## triclinic MnO24Sc7Y8 (P-1)
r²SCAN0 results
E_f: -3.81 eV atom⁻¹

## tetragonal Al2GeN4Zn (I-42m), wavelength: 589
DFT-HSE06 results
refractive index n at 589 nm from the HSE06 band structure: 2.14
birefringence Δn (λ = 589 nm, HSE06 bands): 0.008

## DyPt2In (P63/mmc), (10-13) surface
DFT-r2SCAN results
work function φ: 3.85 eV

## Li3MgAg6 (P4mm), (103) surface
DFT-r2SCAN results
specific surface energy: 0.84 J m⁻²

## trigonal Cd7Tb2 (11-20) (P-3m1)
DFT-r2SCAN results
r2SCAN molecular adsorption energy of H2O: -1.07 eV

## orthorhombic AgGa5Se8 (Amm2)
r²SCAN+rVV10 results
density: 5.32 g/cm3
energy relative to competing phases: 12 meV/atom
cohesive energy: 3.48 eV atom⁻¹

## monoclinic Ag2In2S5Zn (010) (Cm)
DFT-r2SCAN results
valence band maximum below the vacuum level: 5.63 eV

## rhombohedral InSm2Te (R-3m), elements: metals
r²SCAN+rVV10 results
minimum anti-site pair energy: 0.60 eV

## hexagonal BCaNi4 (P6/mmm)
DFT-r2SCAN results
volume: 12.2 Å³/atom
observed: volume 12.68 Å³/atom (diffraction)

## orthorhombic AlMnTa (121) (Imma)
DFT-r2SCAN results
remark: on (121), O next to Mn and Ta, H to Ta
r²SCAN barrier height ΔE‡ for dissociating adsorbed H2O: 0.56 eV
transition-state energy E_TS for dissociative adsorption of H2O (r²SCAN): -0.513 eV

## tetragonal Cu2RuZn5 (I4/mmm)
DFT-r2SCAN results
density: 8.91 g/cm3
energy relative to competing phases: 6 meV/atom
cohesive energy: 2.81 eV atom⁻¹
total density of states (TDOS) at E_F: 0.31 per eV per atom

## rhombohedral Br4Rb6S (01-12) (R-3c)
r²SCAN+rVV10 results
specific surface energy: 0.22 J m⁻²

## β-B2O3
DFT-r2SCAN results
self-trapped hole level depth: 2.66 eV
energy gain upon hole self-trapping: 1.015 eV

## monoclinic Ag2Ga2STe3 (101) (C2)
r²SCAN+rVV10 results
valence band maximum below the vacuum level: 5.34 eV

## hexagonal IrMn3Ta2 (10-10) (P63/mmc)
DFT-r2SCAN results
work function φ: 4.03 eV

## Cr3Si-type Mo3Sn (310)
r²SCAN+rVV10 results
specific surface energy: 2.67 J m⁻²

## V6FeSi (Pm-3)
DFT-r2SCAN results
net spin moment: 0.00 μB/atom

## orthorhombic Ba2Ge (Pnma)
r²SCAN+rVV10 results
density: 5.05 g/cm3
energy relative to competing phases: -68 meV/atom
cohesive energy: 3.50 eV atom⁻¹

## monoclinic C2Nb2Ti (10-1) (C2/c)
the study of adsorption in HSE06 (starting from r²SCAN's structures) results
adsorption energy E_ads of H at the HSE06 level: -0.97 eV
adsorption energy E_ads of Cl at the HSE06 level: -2.59 eV
HSE06 adsorption energy of H relative to that of Cl: 1.62 eV

## Sc2OsRh (Fm-3m), (311) surface
r²SCAN+rVV10 results
specific surface energy: 2.60 J m⁻²

## monoclinic O6Pb2SbTm (C2/c)
DD-RSH-CAM results
remark: 4f levels left out
calculated lowest direct band-to-band transition energy minus band gap in DD-RSH-CAM: 0.00 eV

## orthorhombic MgS2Y4 (Cmcm)
r²SCAN+rVV10 results
remark: the magnetic order is undecided
net spin moment: 0.07 μB/atom

## cubic Mg3Se4Zn (P-43m)
the study of doping limits (r²SCAN, against HSE06's band edges) results
n-type dopability limit below the conduction-band minimum (CBM): -0.20 eV

## trigonal Ba2SnTe3 (P-3m1)
r²SCAN+rVV10 results
net spin moment: 0.00 μB/atom